Calculated properties

Formula & Space group & System & Functional & Average volume per atom [Å³ per atom] & measured \\
\hline
A15 Ta3Si & Pm-3n & - & DFT (r2SCAN) & 16.6 & - \\
A15 Nb3Au & - & - & WC & 17.5 & volume 17.73 Å³/atom (diffraction) \\
Au2HgTe2 & Pmmn & - & DFT (PBEsol) & 24.8 & - \\
ordered In0.5Al0.5N & Pmn21 & +0.8% uniaxial strain along [010] & PET-MAD-S 1.6 (machine-learned potential) & 12.8 & - \\
CoPt4 & I4/m & - & MACE-MPA-0 (machine-learned potential) & 14.9 & - \\
fluorite-type SrCl2 & - & - & DFT (r2SCAN) & 28.6 & volume 28.23 Å³/atom (diffraction) \\
NbS2 & P42/mnm & at 2.5 GPa & DFT (PBEsol) & 19.4 & - \\
chalcopyrite ZnSiP2 & I-42d & -1% uniaxial strain along [110] & HSE12s & 19.0 & - \\